DFT results

Within SevenNet-0 (machine-learned potential), neutral antisite Fe on the As sublattice in tetragonal Fe₂Li₂PAs (space group P4mm, #99) (24-atom cell, from the pure elements) is found to have an E_f of 3.06 eV.
The (010) surface of GeSi2N4 (space group P21/m) (7.4 Å film) was studied in DFT-PBEsol, where its surface energy σ equals 2.63 J/m2.
orthorhombic GeSc₂SeTe₃ (space group Imm2, #44) was studied in DFT-PBEsol, where its a-axis length equals 5.701 Å, its lattice parameter b equals 5.723 Å, its lattice constant c equals 11.46 Å, its volumetric mass density equals 5.548 g/cm3, its mean distance to the closest neighbouring atom equals 2.792 Å and its Te–neighbour distance averaged over the 4 closest atoms equals 2.859 Å.
Within MACE-MPA-0 (machine-learned potential), the (010) surface plane of orthorhombic TiTaO₄ (space group Cmmm, #65) (10.2 Å film) is found to have a surface energy σ of 0.49 J/m2.
Within rVV10, the (001) surface plane of clinosafflorite (cobalt diarsenide) (10.6 Å film) (remark: doubtful: it includes the strain energy of another functional's geometry) is found to have a surface energy σ of 1.20 J/m2.
rhombohedral CrNaSe₂ (space group R-3m, #166) was studied in DFT-PBE, where its a-axis length equals 3.777 Å and its lattice constant c equals 20.48 Å. When it is measured, a = 3.732 Å.
Within AM05, the (110) surface plane of orthorhombic Ag₂Sr (space group Imma, #74) (10.3 Å film) is found to have a density of states within about 0.2 eV of the Fermi energy of 0.450 states/eV per atom.
An isolated sheet of 1T-titanium diselenide (space group P-3m1, #164) (1 layer) was studied in PBE+D3(BJ), where its mean distance to the closest neighbouring atom equals 2.549 Å, its distance between the outermost atomic planes equals 3.140 Å and its a-axis length equals 3.479 Å.
Within DFT (LDA), Y3Sb2P (space group Immm) is found to have a ΔE_f of -1.38 eV per atom.
The (100) surface plane of tetragonal TiSnPb₂O₆ (space group I4/m, #87) (11.4 Å film) was studied in LAK, where its IP equals 6.21 eV.
A sheet of rhombohedral BiI3 (space group R-3) (1 layer) was studied in DFT (LDA), where its IP equals 6.76 eV. Measurements on BiI3 (R-3) find an ionisation energy of 6.3 eV (film, ultraviolet photoelectron spectroscopy).
Within HSE03, the (110) surface plane of cubic SrB₆ (strontium hexaboride) (space group Pm-3m, #221) (14.8 Å film) is found to have an electron work function of 4.91 eV. In the lab, SrB6 (Pm-3m) shows a work function of 2.67 eV (Richardson constant 0.14 A/cm2K2).
Within DFT-PBEsol, tetragonal Au₂Sc (space group I4/mmm, #139) is found to have a volume per atom of 17.9 A^3/atom.
Within r²SCAN+rVV10, ZrSi2 (space group Cmcm) is found to have a density of states within about 0.4 eV of the Fermi energy of 0.227 states/eV per atom.
tetragonal GaIn₄Sb₅ (space group I-4m2, #119) was studied in optB88-vdW (remark: doubtful: it includes the strain energy of another functional's geometry), where its ΔE_f equals -0.08 eV per atom.
Within HSEsol, a (11-20)-oriented film of Ga₂AsSb (about 8 Å thick ({110} on the underlying cubic axes), with N for the outermost As) is found to have a calculated bandgap energy of 0.65 eV.
The (110) surface plane of tetragonal SnSiO₄ (space group I4₁/amd, #141) (9.3 Å film) was studied in DFT-PBE, where its surface energy σ equals 0.95 J/m2.
tetragonal scheelite bismuth vanadate was studied in PET-MAD-S 1.6 (machine-learned potential), where its volume per atom equals 12.7 A^3/atom. Measurements on BiVO4 (Pbcn) find a volume of 13.44 Å³/atom (diffraction).
Within DFT (r2SCAN), a F-for-O substitution in rhombohedral Y₂CO (space group R-3m, #166) (1 in 7) is found to have a substitutional energy of 0.38 eV.
Within DFT-PBEsol, rhombohedral GaIn₃Sb₃P (space group R3m, #160) is found to have a compression modulus of 49 GPa.
Within LDA (VWN), the (11-20) surface plane of rhombohedral SrBaF₄ (space group R-3m, #166) (6.4 Å film) (remark: doubtful: it includes the strain energy of another functional's geometry) is found to have a surface energy σ of 0.59 J/m2.
A Nb-for-W substitution in hexagonal Ni₃W₂Si (space group P6₃/mmc, #194) (8.33% Nb) was studied in DFT-PBE, where its a-axis length equals 4.760 Å, its lattice constant c equals 7.560 Å, its mean dopant-site bond length (CN = 16) equals 2.808 Å and its volume change per atom equals 0.558 %.
Within DFT-PBEsol, the (010) surface plane of monoclinic InCu₂ScO₄ (space group C2/m, #12) (4.9 Å film) is found to have a mean distance to the closest neighbouring atom of 1.873 Å, a film thickness t from the outermost nuclear positions of 3.135 Å and a minimum nearest-neighbour distance of 1.786 Å.
Within DFT-PBEsol, the (10-10) surface plane of hexagonal LiMgP (space group P-62m, #189) (11.3 Å film) is found to have a CBM depth below vacuum of 3.28 eV.